ScGaN2 (P3m1) by BLYP → calculated smallest direct gap 2.017 eV
Ga3V3N8 (P-6) by r2SCAN+rVV10 → calculated smallest direct gap 0.772 eV
gamma-gallium selenide, -2% biaxial strain in the (0001) plane by r2SCAN+D4 → calculated smallest direct gap 1.746 eV [experiment: unstrained GaSe (R3m): band gap 2.0 eV]
Si3Ge5 (P-43m) by SCAN → calculated smallest direct gap 0.689 eV
BST50 (BaSrTi2O6) (P4mm), +1.6% biaxial strain in the (001) plane, other dimensions held by LDA+SOC → calculated smallest direct gap 1.774 eV [experiment: BaSrTi2O6 (alloy, Pm-3m): smallest direct gap 3.96 eV (film, optical transmittance)]
tin nitride (Sn3N4) (P63/m), at 20 GPa, started as P63/m by r2SCANh → calculated smallest direct gap 1.955 eV [experiment: Sn3N4 (γ, spinel, Fd-3m) at ambient pressure: band gap 1.55 eV]
K2BiNbO6 (Fm-3m) by DFT-r2SCAN → calculated smallest direct gap 0.750 eV
W2MoS3Se3, sheet by HSE03 → calculated smallest direct gap 1.994 eV
scandium(III) selenide (Sc2Se3) (R-3m) by DFT (LDA) → calculated smallest direct gap 1.627 eV [experiment: Sc2Se3 (Fddd): band gap 2.13 eV]
Sc2InGaO6 (R3) by GW (G0W0 from PBE) → calculated smallest direct gap 4.746 eV
Pb2Sc2Se5 (P-3m1) by DFT-HSE06 → calculated smallest direct gap 1.515 eV
Ga5P2As3 (Cm), +4.5% uniaxial strain along [100], other dimensions held by HSE06@PBE → calculated smallest direct gap 1.236 eV [experiment: unstrained GaAs0.6P0.4 (alloy, F-43m): band gap 1.91 eV (300 K)]